Calculated properties

Within r2SCAN, CaSO4 (space group I-42m) is found to have a volumetric mass density of 3.01 g/cc, a formation energy with respect to competing phases of 20 meV/atom and a cohesive energy (E_coh) of 5.10 eV atom⁻¹. In experiments on CaSO4 (Cmcm), the cohesive energy is 2887.8 kJ/mol (298.15 K, enthalpy of atomisation at 298 K). In experiments on CaSO4 (orthorhombic, Cmcm), the density is 2.96 g/cm³ (298 K).

chalcopyrite CdSiAs2 was studied in r2SCAN+rVV10, where its net magnetic moment μ equals 0.00 Bohr magnetons per atom.

Within rev-vdW-DF2, ZrTe3 (space group P21/m) is found to have a mean atomic volume of 29.1 Å³ per atom. As measured, it has a volume of 28.95 Å³/atom (293 K, diffraction).

Al-doped 4H-SiC (10^18 cm⁻³) grown at 1850 °C with an anion share of 1 was studied in HSE06 defect energies in mass action, where its log10 of the free hole concentration p in cm⁻³ equals 17.05, its log10 of the compensating charge density in cm⁻³ equals 12.63, its log₁₀ solid solubility (cm⁻³) equals 19.88 and its supersaturation of the dopant equals -1.41 eV.

Pt2Ag3Au4 (space group C2/m) was studied in r2SCAN+rVV10, where its mean atomic volume equals 16.5 Å³ per atom.

Within r2SCAN, Ba2CuHgO4 (space group P4/mmm) is found to have a mean atomic volume of 18.2 Å³ per atom.

ZnTe with a CdTe content of 5% and phosphorus doping of 10^19.3 cm⁻³, for a growth temperature of 1000 °C and an anion share of 0.4 was studied in VASP (PBEsol), where its log10 of the free hole concentration p in cm⁻³ equals 19.32, its log10 of the compensating charge density in cm⁻³ equals 14.3 and its supersaturation of the dopant equals -0.470 eV.

HfNCl (space group R-3m) was studied in HSE06, where its calculated direct gap Eg^dir equals 3.63 eV. As measured, it has a smallest direct gap of 4.0 eV (powder, optical spectroscopy).

Within r2SCAN energies of spin-polarised determinants, diamond NV⁻ (3 cap Si atoms, strain ε = (+1.2, +1.2, 0)%) is found to have an energy of the singlet state above the triplet of 0.23 eV.

germanium containing 10^15.5 Ga atoms/cm³ and 10^16 Sb atoms/cm³, heat-treated at 300 °C following growth in a 10^−1 bar hydrogen ambient at 900 °C was studied in VASP (PBEsol with hybrid band edges), where its log10 of the free hole concentration p in cm⁻³ equals 11.28, its acceptor ionisation energy equals 0.00817 eV, its log10 of the compensating charge density in cm⁻³ equals 16 and its supersaturation of the dopant equals -0.863 eV.

Ca2SiO4 (space group Pna2_1) was studied in r2SCAN, where its calculated energy band gap equals 5.09 eV.

a crystal of WSe2 grown at anion share 0.6 and a temperature of 500 °C, with tantalum doping of 10^20.65 per cm³ was studied in VASP (PBEsol with hybrid band edges), where its log10 of the free hole concentration p in cm⁻³ equals 20.65, its acceptor ionisation energy equals 0.158 eV and its supersaturation of the dopant equals 0.215 eV.

SmAlO3 perovskite was studied in r2SCAN, harmonic, where its r2SCAN frequency of the lowest optical mode at Γ (negative values denote imaginary frequencies) equals 83 cm-1, its r2SCAN frequency of the highest-lying Γ phonon before the LO-TO correction equals 761 cm-1, its r2SCAN frequency of the softest cell-doubling mode (imaginary shown as negative) equals 72 cm-1, its frequency of the most unstable phonon mode from r2SCAN (negative, or 0 if all modes are stable) equals 0 cm-1, its r²SCAN maximum phonon frequency ω_max equals 761 cm-1 and its first moment of the normalized r2SCAN phonon density of states equals 392 cm-1.

ZrSiTe (space group I4/mmm) was studied in r2SCAN, where its volumetric mass density equals 5.30 g/cc, its formation energy with respect to competing phases equals 15 meV/atom, its cohesive energy (E_coh) equals 5.09 eV atom⁻¹ and its electronic density of states at the Fermi level N(EF) equals 0.25 per eV per atom. In the lab, ZrSiTe (tetragonal, P4/nmm) shows a density of 6.309 g/cm³ (X-ray density from lattice parameters).

Ge on Ge at +1% strain, with Al–P pairs was studied in VASP (PBE) (remark: positive if it keeps its carrier in the second material), where its valence band offset (VBO) equals 0.462 eV and its conduction band offset (CBO) equals -0.462 eV.

Within HSE06, natrite (Na2CO3) is found to have a calculated energy band gap of 6.06 eV.